Simulation summary

With DFT (PBE), we obtain for B2 NiAl (at 5 GPa) a density of electronic states g(E) within roughly 0.2 eV on either side of the Fermi level of 0.419 states/eV per atom and a Fermi velocity averaged over the Fermi surface of 7.267 10⁵ m/s.
With DFT (PBEsol), we obtain for omega-Ti (at 6 GPa) a C33 of 292.7 GPa, a C44 of 59.15 GPa, a ν (Hill average) of 0.291, a longitudinal sound speed in the polycrystalline material of 6.740 km/s, a transverse elastic wave velocity in the polycrystal of 3.658 km/s and a Debye temperature ΘD from the average sound velocity of 485.8 K. When Ti (P6/mmm) at ambient pressure is measured, the C33 is 228.4 GPa (300 K, measured polycrystal stiffness) and the C44 is 70.5 GPa (300 K, measured polycrystal stiffness). When Ti (P63/mmc) at ambient pressure is measured, the longitudinal speed of sound is 6070 m/s (298 K), the transverse speed of sound is 3.125 km/s (polycrystal, 295 K) and the Debye temperature is 420 K (compiled low-temperature limit). When Ti (alpha, hcp, P63/mmc) at ambient pressure is measured, the Poisson's ratio is 0.33 (commercially pure).
Calculations on C2 Si1 Ti1 (space group R3m) (-1% uniaxial strain along [1-100]) with DFT (PBEsol) yield a cell parameter a of 3.147 Å, a unit-cell edge length c of 16.02 Å, a density of 3.603 g cm⁻³, a mean nearest-neighbour distance of 1.922 Å, a smallest first-neighbour distance of silicon of 1.900 Å and a longest Si bond length in the first coordination shell of 1.915 Å.
With DFT (PBEsol), we obtain for ScInN2 (space group P4/mmm) (remark: doubtful) a static relative permittivity of 61.
With DFT-LDA, we obtain for K1 O2 Y1 (space group R-3m) an average volume per atom of 15 Å^3/atom.
With DFT (PBEsol), we obtain for Al3 Pt2 (space group P-3m1) (on the lattice of Pt2Cu3) a mean nearest-neighbour distance of 2.443 Å and an average first-shell bond length around the Al site of 2.685 Å.
With DFT (PBEsol), we obtain for beta1-Cu3Al (space group Fm-3m) (+1.6% biaxial strain in the (001) plane) a lowest Γ-point phonon frequency excluding acoustic modes (imaginary reported as negative) of 158.7 cm^-1.
Calculations on wurtzite AlN (space group P63mc) with PET-OMAD-S (machine-learned potential) yield a Voigt–Reuss–Hill shear modulus of 117.1 GPa, an E_VRH of 292.1 GPa, a C11 of 370.2 GPa, a C12 of 130.8 GPa, a C13 of 93.83 GPa and a C33 of 362.1 GPa. Experimentally, it has a shear modulus of 131 GPa, a Young's modulus of 310 GPa (hexagonal), a C11 of 410 GPa (wurtzite, 300 K), a C12 of 148.5 GPa (single crystal, ultrasonic pulse-echo), a C13 of 98.9 GPa (single crystal, 300 K) and a C33 of 388.5 GPa (single crystal, ultrasonic pulse-echo).
Calculations on PbFCl-type BaFCl with PBE0@PBE yield a theoretical E_gap of 7.6 eV.
Calculations on Hg2 Na1 (space group Fd-3m) (on the lattice of NaAg2) with PET-OMAD-S (machine-learned potential) (remark: without LO-TO splitting) yield a highest phonon wavenumber at q = 0 (without LO–TO splitting) of 225 cm^-1.
With GFN1-xTB (tight binding), we obtain for GeSiC2 (space group P-4m2) (+1% uniaxial strain along [001], other dimensions held) a theoretical E_gap of 2.2 eV.
With rev-vdW-DF2, we obtain for Mg1 Sc1 (space group R-3m) a theoretical E_gap of 0.0 eV.
With DFT (r2SCAN), we obtain for tetragonal LaOCl (space group P4/nmm) a lowest Γ-point phonon frequency excluding acoustic modes (imaginary reported as negative) of 116.6 cm^-1.
Calculations on Al1 Ga1 In1 P3 (space group P3m1) with DFT (PBEsol) yield a C13 of 42.28 GPa, a C33 of 156.1 GPa, a C44 of 36.92 GPa, a ν (Hill average) of 0.272, a HV (empirical estimate) of 6.333 GPa and a longitudinal sound speed in the polycrystalline material of 5.898 km/s.
Calculations on Cd1 Ge1 N2 (space group R-3m) (on the lattice of ZnGeN2) with DFT (PBEsol) yield a hole effective mass (harmonic mean over directions) of 0.541 mₑ.
With DFT (PBEsol), we obtain for Cu1 Ru3 (space group P4/mmm) a Debye temperature ΘD from the average sound velocity of 487.2 K.
Calculations on Mo3 Ti1 (space group P4/mmm) with PET-MAD-S 1.6 (machine-learned potential) yield an average volume per atom of 16 Å^3/atom.
Calculations on F4 Mg1 Zn1 (space group I4_1md) with PET-OMAD-S (machine-learned potential) yield a Γ-point frequency of the computational cell's topmost phonon branch of 505.6 cm^-1 and a mixing energy relative to MgF2 and ZnF2 in the P42/mnm structure of 2.413 meV atom⁻¹.
With DFT (PBE), we obtain for Al1 B1 N1 P1 (space group P3m1) (+1.6% biaxial strain in the (0001) plane) an average volume per atom of 12 Å^3/atom.
Calculations on Al1 Cu1 (space group Pmmn) with EAM (force field) (remark: doubtful: it relaxed to a cell whose proportions differ from the given one's by over 8%) yield an average volume per atom of 15 Å^3/atom. As measured, Al1 Cu1 (C2/m) has a volume of 14.03 Å³/atom (diffraction).
With DFT (PBEsol), we obtain for LaGa2 (space group P6/mmm) a Debye temperature ΘD from the average sound velocity of 335.9 K.
With DFT-LDA, we obtain for cubic AlAs (-1.5% biaxial strain in the (001) plane) an E(ε) − E(0) of 3.723 meV atom⁻¹ and a mean in-plane stress σ∥ (positive = tensile) of -1.813 GPa.
With DFT (r2SCAN), we obtain for fcc Ag (at 10 GPa) a λep of 0.106 and an electron mean free path at room temperature of 64.40 nm. When Ag (Fm-3m) at ambient pressure is measured, the electron–phonon coupling constant is 0.13 (recommended thermodynamic lambda).
Calculations on B3 AlP (+1% uniaxial strain along [111]) with DFT (PBEsol) (remark: doubtful) yield a c-axis κ_lat at room temperature of 81.91 W/(m·K). In the lab, unstrained AlP (cubic, F-43m) shows a thermal conductivity of 92 W/(m K).